{"formula": "Sc3MgAg2", "sg": "P4/mmm", "xc": "PET-MAD-S 1.6 (machine-learned potential)", "volume per atom [Å3/atom]": 21.0}
{"formula": "monoclinic Pb₇Sn₃", "sg": "C2/m", "case": "+2% biaxial strain in the (001) plane", "xc": "r²SCAN", "volume per atom [Å3/atom]": 30.7}
{"formula": "hexagonal AgPd₂Zn₆", "sg": "P6̄2m", "xc": "GGA-PBEsol", "volume per atom [Å3/atom]": 14.4}
{"formula": "trigonal In₂NP", "sg": "P3m1", "case": "-0.75% biaxial strain in the (0001) plane", "xc": "HSEsol", "volume per atom [Å3/atom]": 19.5}
{"formula": "tetragonal AsNi₅Si", "sg": "P4/mmm", "case": "-0.5% uniaxial strain along [001]", "xc": "SCAN+rVV10", "volume per atom [Å3/atom]": 11.3}
{"formula": "tetragonal ordered In₀.₄Ga₀.₆N", "sg": "I4̄m2", "xc": "r2SCAN0", "volume per atom [Å3/atom]": 12.7}
{"formula": "triclinic InS₂Se", "sg": "P1", "xc": "PET-OMat-S+D3(BJ) (machine-learned potential)", "volume per atom [Å3/atom]": 25.4}
{"formula": "hexagonal AgAuTeY₂", "sg": "P6̄m2", "xc": "HSE", "volume per atom [Å3/atom]": 26.7}
{"formula": "YLuO3", "sg": "Pnma", "xc": "r²SCAN", "volume per atom [Å3/atom]": 13.5}
{"formula": "orthorhombic AlMg₂Pd₂", "sg": "Immm", "case": "+1% uniaxial strain along [001]", "xc": "r²SCAN", "volume per atom [Å3/atom]": 17.4}
{"formula": "wurtzite CdTe", "sg": "P63mc", "case": "+2% biaxial strain in the (11-20) plane", "xc": "r²SCAN", "volume per atom [Å3/atom]": 36.0, "experiment": "unstrained CdTe (F-43m): volume = 34.01 Å³/atom (diffraction)"}
{"formula": "trigonal Al₂N₃Sc", "sg": "P3m1", "xc": "GGA-PBEsol", "volume per atom [Å3/atom]": 11.7}
{"formula": "tetragonal BrCs₂N₃", "sg": "P4/mbm", "xc": "GGA-PBEsol", "volume per atom [Å3/atom]": 26.7}
{"formula": "orthorhombic MgMnPt₂", "sg": "Pmmm", "case": "+2.25% uniaxial strain along [110]", "xc": "r²SCAN", "volume per atom [Å3/atom]": 15.3}
{"formula": "spinel GeNi₂O₄", "case": "at 16 GPa", "xc": "rigid-ion Morse (force field)", "volume per atom [Å3/atom]": 9.4}
{"formula": "orthorhombic Au₃NbTa", "sg": "Cmcm", "xc": "GGA-PBEsol", "volume per atom [Å3/atom]": 17.0}
{"formula": "tetragonal As₄AuZr₂", "sg": "P4̄m2", "xc": "HSE12s+SOC", "volume per atom [Å3/atom]": 19.3}
{"formula": "PtNiGeSi", "sg": "Pmc21", "xc": "OFR2", "volume per atom [Å3/atom]": 14.1}
{"formula": "orthorhombic Ba₂Cu₃O₅", "sg": "Cmmm", "xc": "HISS+SOC", "volume per atom [Å3/atom]": 14.8}
{"formula": "cubic Al₄NbZr", "sg": "F4̄3m", "case": "+0.5% biaxial strain in the (001) plane", "xc": "r²SCAN", "volume per atom [Å3/atom]": 16.8}
{"formula": "MgCdZnSe3", "sg": "Imm2", "xc": "PET-MAD-S 1.6 (machine-learned potential)", "volume per atom [Å3/atom]": 25.8}
{"formula": "BaAlCu2", "sg": "R3m", "xc": "r2SCAN+D3(BJ)", "volume per atom [Å3/atom]": 23.0}
{"formula": "rhombohedral FLuO", "sg": "R3̄m", "xc": "GGA-PBEsol", "volume per atom [Å3/atom]": 12.3}
{"formula": "tetragonal BFe₂", "sg": "I4/mcm", "case": "at 8 GPa", "xc": "r²SCAN", "volume per atom [Å3/atom]": 8.9, "experiment": "BFe2 (I4/mcm) at ambient pressure: volume = 9.24 Å³/atom (diffraction)"}
{"formula": "monoclinic ordered Ga₀.₂₅Al₀.₇₅P₀.₇₅Sb₀.₂₅", "sg": "Cm", "case": "-2% uniaxial strain along [010]", "xc": "LDA", "volume per atom [Å3/atom]": 21.6}
{"formula": "orthorhombic ordered Ta₁.₅Nb₀.₅Ni", "sg": "Fmm2", "xc": "r2SCAN+rVV10", "volume per atom [Å3/atom]": 15.4}
{"formula": "monoclinic Br₄InNa₂Tl", "sg": "P2/m", "xc": "LDA", "volume per atom [Å3/atom]": 29.0}
{"formula": "trigonal Ir₂Ru", "sg": "P3̄m1", "xc": "LDA", "volume per atom [Å3/atom]": 13.7}
{"formula": "V2AlC MAX phase", "sg": "P63/mmc", "xc": "r²SCAN", "volume per atom [Å3/atom]": 11.8}
{"formula": "trigonal ordered Ge₀.₂₅Si₀.₇₅", "sg": "P3m1", "case": "+1.2% biaxial strain in the (0001) plane", "xc": "GFN1-xTB (tight binding)", "volume per atom [Å3/atom]": 23.0}
{"formula": "half-Heusler HfIrBi", "sg": "F-43m", "xc": "GGA-PBEsol", "volume per atom [Å3/atom]": 21.7}
{"formula": "ScAuAg", "sg": "I4mm", "case": "+2% uniaxial strain along [110]", "xc": "r2SCAN+SOC", "volume per atom [Å3/atom]": 18.5}